Simulation summary

compound, symmetry, expt., functional, result
Ti6AsN4, Cmcm, -, r²SCAN, states at the Fermi level per eV per atom of its element (Ti 3d) 0.78; states at the Fermi level per eV per atom of its element (As 4s) 0.005; states at the Fermi level per eV per atom of its element (As 4p) 0.095; states at the Fermi level per eV per atom of its element (N 2p) 0.10
GaMnYO₅, Pbam, -, r2SCAN+U, bulk over shear modulus 1.99; longitudinal sound speed 7.51 km/s; transverse sound speed 4.12 km/s; mean sound speed 4.59 km/s; Debye temperature 616 K; minimum lattice thermal conductivity 1.8 W/(m K)
LiYbP4O12, C2/c, "volume = 12.15 Å³/atom (293 K, diffraction)", r²SCAN, volume 12 Å³/atom
Cu₂GdRbP₂, P3̄m1, -, HSE06, theoretical band gap 0.0 eV
GaY₄S₃, I4/mmm, -, r²SCAN, plasma frequency 3.23 eV; rms Fermi velocity 6.34 ×10⁵ m/s; resistivity times mean free path 31.1 ×10⁻¹⁶ Ω m²; lowest plasma frequency 3.05 eV; highest plasma frequency 3.31 eV; resistivity times mean free path along best axis 29.9 ×10⁻¹⁶ Ω m²
GaHg₂CuSe₄, I4̄, -, r2SCAN+rVV10, permittivity at 633 nm (ε1) 9.4; permittivity at 633 nm (ε2) 8.9
In₂Co₃Nb, P4/mmm, -, r²SCAN, states at the Fermi level per eV per atom of its element (Nb 4d) 0.55; states at the Fermi level per eV per atom of its element (Co 3d) 0.56; states at the Fermi level per eV per atom of its element (In 5s) 0.020; states at the Fermi level per eV per atom of its element (In 5p) 0.14
SnSr₃At₂, Immm, -, HSE06, theoretical band gap 0.3 eV
Nb₇Ta₅, Cmmm, -, r²SCAN, states at the Fermi level 1.35 per eV per atom
SbAsS₃, Pnma, -, r2SCAN+rVV10, "electrons per atom (filled shells, Sb 5s) 1.9; band centre from the valence band top (filled shells, Sb 5s) -8.29 eV; electrons per atom (filled shells, Sb 5p) 2.4; electrons per atom (filled shells, As 4s) 1.9; band centre from the valence band top (filled shells, As 4s) -9.91 eV; electrons per atom (filled shells, As 4p) 2.6"
Li5AmO5, C2/m, -, HSE06, theoretical least direct gap 3.24 eV
Ga₅PtPdSr, Imm2, -, r²SCAN, "electrons per atom (filled shells, Pd 4d) 9.3; band centre from the Fermi level (filled shells, Pd 4d) -3.90 eV; electrons per atom (filled shells, Pt 5d) 9.0; band centre from the Fermi level (filled shells, Pt 5d) -4.01 eV; electrons per atom (filled shells, Ga 4s) 1.1; band centre from the Fermi level (filled shells, Ga 4s) -6.46 eV"
C₁₂H₂₂Br₂MgN₁₀O₆, P1̄, -, r2SCAN+rVV10, elastic constant (C24) 1.8 GPa; elastic constant (C25) -0.2 GPa; elastic constant (C26) 13.5 GPa; elastic constant (C34) -2.0 GPa; elastic constant (C35) 3.2 GPa; elastic constant (C36) -1.7 GPa
ullmannite-type IrSbSe, -, -, r2SCAN+SOC, valence spin splitting 170 meV; conduction spin splitting 72 meV
BiY₅, Cmmm, -, r²SCAN, permittivity at 633 nm (ε1) -1.4; permittivity at 633 nm (ε2) 14
AgLaSbF, P4/nmm, -, r²SCAN, nearest neighbours (La–F) 2.63 Å; nearest neighbours (Ag–Sb) 2.86 Å
WK₂Cl₂F₄, C2/m, -, r2SCAN+U, formation energy -2.5 eV/atom
AgNi₂Si₄, R3̄m, -, r²SCAN, mean Bader basin volume (Ni) 13.2 Å³; mean Bader basin volume (Ag) 19.1 Å³; mean Bader basin volume (Si) 13.5 Å³
Ga₂Sc₂La₂O, I4/mmm, -, r²SCAN, "electrons per atom (filled shells, La 5d) 2.0; band centre from the Fermi level (filled shells, La 5d) -1.83 eV; electrons per atom (filled shells, La 4f) 0.1; band centre from the Fermi level (filled shells, La 4f) -1.37 eV; electrons per atom (filled shells, Sc 3d) 1.6; band centre from the Fermi level (filled shells, Sc 3d) -2.35 eV"
MgRh2B2, I4/mmm, -, r²SCAN, shear modulus 92.8 GPa; Young's modulus 242 GPa; Poisson ratio 0.30; density 7.21 g/cm³; hydrostatic bulk modulus 202 GPa; universal anisotropy index 0.84
MgLi₂TeSe₄, Imma, -, r²SCAN, electron mass (along b) 0.15 m_e; electron mass (along c) 0.30 m_e; electron mass (along a) 0.39 m_e
Pt₃Ni, Cmmm, -, r²SCAN, permittivity at 633 nm (ε1) -21; permittivity at 633 nm (ε2) 23
Cu₃Fe₄CmO₁₂, Im3̄, -, r2SCAN+U, volume 10 Å³/atom
Zr₃K₂OF₁₂, R3̄m, -, r2SCAN shifted to the HSE06 gap, refractive index at 589 nm (across c) 1.58; refractive index at 589 nm (along c) 1.59